Computed values

Cs2MnTe2 (Ibam) | r2SCAN+rVV10 | average volume per atom 42.8 Å3/atom [experiment: volume 43.20 Å³/atom (diffraction)]
Cu2Te (P-3m1) | r²SCAN | average volume per atom 19.6 Å3/atom
strontium copper tantalum oxide (Sr2CuTaO6) (#87) | r2SCAN+U | average volume per atom 12.2 Å3/atom
Fe2CuBe2Al intermetallic (#123) | r²SCAN | average volume per atom 10.7 Å3/atom
chromium manganese silicide (Cr7MnSi16) (#123) | r²SCAN | average volume per atom 11.6 Å3/atom
In3As5F12 (#186) | r2SCAN+rVV10 | average volume per atom 18.0 Å3/atom
potassium iron telluride (K4FeTe3) (#198) | r²SCAN | average volume per atom 38.8 Å3/atom
TiSn3O5 (C2/m) | r2SCAN+rVV10 | average volume per atom 16.4 Å3/atom
CoFe3In3SnO12 (#186) | r2SCAN+U | average volume per atom 11.9 Å3/atom
zinc iron indium oxide (ZnFeInO4) (#11) | r2SCAN+U | average volume per atom 11.9 Å3/atom
FeCoGa2 intermetallic (#123) | r²SCAN | average volume per atom 12.1 Å3/atom
lithium iron oxide (Li2Fe3O5) (#52) | r2SCAN+U | average volume per atom 11.2 Å3/atom
YFeGeSi (#63) | r²SCAN | average volume per atom 17.5 Å3/atom
bismuth copper oxide (BiCu4O4) (#129) | r2SCAN+rVV10 | average volume per atom 14.1 Å3/atom
Ni2SeS (P21/m) | r2SCAN+rVV10 | average volume per atom 15.4 Å3/atom
ThMnAsN (#129) | r²SCAN | average volume per atom 19.0 Å3/atom
platinum chromium titanium oxide (Pt2CrTiO6) (#12) | r2SCAN+U | average volume per atom 10.8 Å3/atom
TcMn2Fe intermetallic (#47) | r²SCAN | average volume per atom 13.5 Å3/atom
lithium titanium silicide (Li6TiSi) (#129) | r²SCAN | average volume per atom 18.4 Å3/atom
copper manganese gallium oxide (Cu5MnGa6O13) (#187) | r2SCAN+U | average volume per atom 11.0 Å3/atom
HfTa2W4 intermetallic (#166) | PBEsol | average volume per atom 17.6 Å3/atom
MnCu2 intermetallic (#57) | r²SCAN | average volume per atom 12.4 Å3/atom
silver selenide (Ag2Se) (#164) | r2SCAN+D4 | average volume per atom 21.0 Å3/atom [experiment: Ag2Se (P212121): volume 19.86 Å³/atom (290 K, diffraction)]
titanium molybdenum arsenide (Ti2MoAs5) (#8) | r2SCAN+rVV10 | average volume per atom 17.4 Å3/atom
Mn2CuGa intermetallic (#225) | r²SCAN | average volume per atom 13.7 Å3/atom
scandium indium nitride (Sc2InN3) (#38) | r²SCAN | average volume per atom 12.8 Å3/atom
Th4Pt3AuCdBi (#6) | r²SCAN | average volume per atom 24.8 Å3/atom
MgTiNb2 intermetallic (#129) | r²SCAN | average volume per atom 19.0 Å3/atom
tantalum tungsten oxide (Ta2WO7) (#12) | r2SCAN+rVV10 | average volume per atom 13.5 Å3/atom
MgInSe2 (I4/mmm), no spin | r2SCAN+rVV10 | average volume per atom 22.6 Å3/atom
barium yttrium nickel oxide (BaYNiO4) (#11) | r2SCAN+U | average volume per atom 13.9 Å3/atom
calcium iron oxide (CaFeO3) (#167) | r2SCAN+U | average volume per atom 10.7 Å3/atom